First-principles data

| crystal | symmetry | system | theory | result | measured |
|---|---|---|---|---|---|
| Ca | #194 | - | PBEsol | V/N 41 A^3/atom | Ca (Fm-3m): volume 43.34 Å³/atom (diffraction) |
| Ge3N4 | #176 | pressurized to 20 GPa | PET-MAD-S 1.6 (machine-learned potential) | V/N 11 A^3/atom | - |
| Ru2FePb | #225 | - | PBEsol | maximum site-projected spin moment 3.139 μ_B; Voigt-Reuss-Hill Poisson ratio ν_VRH 0.339; vL (polycrystal) 4.930 km/s; S-wave velocity of the polycrystalline material 2.433 km/s; θD from the mean sound velocity 328.3 K | - |
| corundum-type In2O3 | #167 | - | PBE | V/N 13 A^3/atom | volume 12.61 Å³/atom (diffraction) |
| HfMnGe | P-62m | - | PBEsol | average DOS within approximately ±0.2 eV of the Fermi level 0.866 states/eV per atom; spin polarization near the Fermi level -16.50 %; maximum site-projected spin moment 2.224 μ_B | - |
| CsCl-type TaW | - | - | PBEsol | V/N 17 A^3/atom | - |
| Mg5CdO6 | #10 | - | PBE | V/N 10 A^3/atom | - |
| CdZnTe2 | R3m | +2.4% shear strain between [1-100] and [0001] | PET-OMat-S (machine-learned potential) | strain energy 0.844 meV/atom; shearing stress (τ) 0.345 GPa | - |